DFT results

Cs3CdBr5 (space group I4/mcm) was studied in DFT (LDA), where its V/N equals 36.6 Å³/atom. Measurements on it find a volume of 40.29 Å³/atom (diffraction).